## brookite titanium(IV) oxide (Pbca, No. 61), +2.4% biaxial strain in (001), no Poisson relaxation
hybrid DFT (HSE06) results
computed smallest direct gap: 3.755 eV
experimental value: unstrained TiO2 (brookite, Pbca): band gap = 3.2 eV (approximate)

## WSSe (Cm, No. 8), under uniaxial strain of -1.5% in the [010] direction
HSE06@PBE results
computed smallest direct gap: 1.852 eV
experimental value: WSSe (alloy, P63/mmc): optical gap = 1.77 eV (1 layer, micro-photoluminescence peak)

## Hg2ZnTe3 (C2, No. 5)
PBE0@PBE results
computed smallest direct gap: 1.956 eV

## HfSSe (R3m, No. 160), uniaxially strained by +2.4% along [1-100], zero transverse strain
r²SCAN+D3(BJ) results
computed smallest direct gap: 1.246 eV